Within LDA on rescaled PBEsol geometries, a (4 0 1)-oriented surface of aluminium (space group Fm-3m, cubic) (vicinal to (100), no surface reconstruction) (remark: not checked against measurements) is found to have a WF of 4.37 eV. In the lab, Al (Fm-3m) shows a work function of 4.25 eV (approximate value).

Within RPBE, Cu(100) under 1.5% of biaxial compression is found to have a WF of 4.32 eV.

A (01-12)-oriented surface of Al3Ni2 (space group P-3m1, trigonal) (axes: 4.0 × 4.0 × 4.9 Å) was studied in r2SCAN+rVV10//rev-vdW-DF2 (remark: not checked against measurements), where its WF equals 4.81 eV.

The (210) surface of PtAl2 (space group Fm-3m) (outer planes as cut: Pt/Al2/Pt/Al2 at depths of 0.0/0.7/1.3/2.0 Å) was studied in r2SCAN+rVV10//rev-vdW-DF2 (remark: not checked against measurements), where its WF equals 4.39 eV.

The (221) surface of CoSi2 (fluorite structure, unreconstructed, terrace ending in a whole Si-Co-Si layer, vicinal to (111), second lowest-energy edge termination in PBEsol at midway chemical potentials, whose least coordinated atom is Si with 4 neighbours, with 1 more Si atom per period than the crystal and its terraces would have) was studied in PBEsol (remark: not checked against measurements), where its WF equals 5.15 eV.

A (2 1 0)-oriented surface of nickel monoaluminide (space group Pm-3m, cubic) (outer planes as cut: Al/Ni/Al/Ni at depths of 0.0/0.6/1.3/1.9 Å) was studied in optB88-vdW//rev-vdW-DF2 (remark: not checked against measurements), where its WF equals 4.48 eV. Experimentally, NiAl (CsCl structure (B2), Pm-3m) has a work function of 4.81 eV ((110) face, photoemission low-energy cutoff).

Within optB88-vdW//rev-vdW-DF2, a (0 0 1)-oriented surface of hafnium monosilicide (space group Pnma, orthorhombic) (outer planes as cut: Hf/Si/Si/Hf at depths of 0.0/0.1/1.2/1.3 Å, axes: 6.9 × 3.8 × 5.2 Å) (remark: not checked against measurements) is found to have a WF of 4.07 eV.

The (1 1 -2 14) surface of elemental ruthenium (space group P6_3/mmc, hexagonal) (vicinal to (0001), no surface reconstruction) was studied in LDA on rescaled PBEsol geometries (remark: not checked against measurements), where its WF equals 5.05 eV.